Compound & Symmetry & System & Method & Remark & Result & experiment \\
\hline
Mo₂Sn₂S₇Se & P3m1 & - & optB88-vdW & - & density of states within about 0.4 eV of the Fermi level 0.195 states/eV per atom & - \\
Hg₂SSe & P3m1 & +2.4% (0001) biaxial strain & PBE & - & energy relative to the unstrained cell 7.975 meV/atom; mean in-plane stress, positive in tension 1.828 GPa & - \\
ZnPtF₆ & R3̄ & - & PBE & - & bulk modulus 33 GPa & - \\
LaH₂F & P6/mmm & - & PW91 & - & shear modulus (Hill average) 22.71 GPa; Young's modulus (Hill average) 60.06 GPa; elastic constant C11 104.3 GPa; elastic constant C12 28.70 GPa; elastic constant C13 9.01 GPa & - \\
InScAl₂Se₆ & Cm & - & r²SCAN & - & formation energy -1.09 eV per atom & - \\
FeB-type hafnium monosilicide & Pnma & - & PBE & - & formation energy -0.82 eV per atom & formation enthalpy -34 kcal/mol, or -0.737 eV/atom (298 K, listed as formation energy) \\
Zr2GeSiO8 & I-4 & -1% biaxial strain in the (100) plane & PBE & - & calculated smallest direct gap 4.134 eV & - \\
2H-SiC & P63mc & started as wurtzite & GFN1-xTB (tight binding) & - & calculated smallest direct gap 4.220 eV & SiC (3C, F-43m): smallest direct gap 6.0 eV (298 K) \\
TaTiSi₂ & Pmmm & - & PBEsol & doubtful: it includes the strain energy of another functional's geometry & formation energy -0.45 eV per atom & - \\
Bi₂RuFeO₆ & R3 & +6.75% shear deformation between [11̄00] and [0001] & PBEsol & - & mean distance to the nearest neighbour 2.058 Å; shortest distance from Fe to its first shell of neighbours 1.942 Å; longest distance from Fe to its first shell of neighbours 2.231 Å & - \\
rhombohedral KNbO3 & R3m & started as R3c & r2SCAN+D3(BJ)-ATM & - & volume 12.9 Å³ per atom & KNbO3 (P4mm): volume 12.98 Å³/atom (diffraction) \\
Cu3Pd3Sb2 & I-4m2 & - & MACE-MPA-0 (machine-learned potential) & - & shear modulus (Hill average) 29.11 GPa; Young's modulus (Hill average) 80.52 GPa; elastic constant C11 147.5 GPa; elastic constant C12 100.1 GPa; elastic constant C13 97.15 GPa; elastic constant C33 146.6 GPa & - \\